{"formula": "MgCu2TiTe4", "sg": "I-4, No. 82", "xc": "DFT-PBEsol", "calculated band gap [eV]": 0.48}
{"formula": "AlB2P2Sb", "sg": "P3m1, No. 156", "xc": "DFT-PBE", "calculated band gap [eV]": 0.39}
{"formula": "CuAu-ordered GaInP2", "sg": "P-4m2", "expt.": "GaInP2 (phase not stated): band gap 1.8 eV", "xc": "PBE0", "calculated band gap [eV]": 2.55}
{"formula": "AgCu2Al", "sg": "Imm2, No. 44", "case": "uniaxially strained by -2.4% along [001]", "xc": "DFT-PBEsol", "calculated band gap [eV]": 0.00}
{"formula": "LuGaO3", "sg": "P6_3/mmc, No. 194", "xc": "PBE0@PBE", "calculated band gap [eV]": 4.80}
{"formula": "γ-Ag3SI", "expt.": "Ag3SI (β, Pm-3m): optical gap 1.11 eV (298 K, annealed, photoacoustic spectroscopy)", "xc": "DFT-r2SCAN", "calculated band gap [eV]": 0.96}
{"formula": "SnC", "sg": "F-43m, No. 216", "case": "with the lattice vectors of TiC", "xc": "DFT-HSE06", "calculated band gap [eV]": 2.02}
{"formula": "SnGe3Si2N8", "sg": "Pm, No. 6", "case": "under uniaxial strain of +2.4% in the [100] direction, other dimensions fixed", "xc": "HSE06@PBE", "calculated band gap [eV]": 3.32}
{"formula": "Hf2WMo2C5", "sg": "R-3m", "case": "-2% biaxial strain in the (0001) plane", "xc": "DFT-PBEsol", "calculated band gap [eV]": 0.00}
{"formula": "Ga3AlO6", "sg": "R-3, No. 148", "expt.": "Al0.5Ga1.5O3 (alloy, monoclinic beta, C2/m): band gap 5.15 eV (film, XPS energy loss onset)", "xc": "HSE06@PBE", "calculated band gap [eV]": 4.67}
{"formula": "HfZrGe2O8", "sg": "Pmm2, No. 25", "case": "under an applied pressure of 8 GPa", "xc": "optB88-vdW", "calculated band gap [eV]": 1.26}
{"formula": "LaAsSe3", "sg": "P2_1/m, No. 11", "case": "with the lattice vectors of LaAsS3", "xc": "DFT-PBE", "calculated band gap [eV]": 0.41}